Calculated properties

Si₄Ge₃C (P3m1); DFT (r2SCAN); density of states N(E) averaged over approximately EF ± 0.4 eV: 0.102 states/eV per atom
GaAlO₃(0001) surface (R3̄), 4.5 Å thick film; WC; calculated band-gap energy: 2.72 eV; vs expt.: GaAlO3 (alloy, R-3c): band gap 6.45 eV (film, XPS energy-loss onset)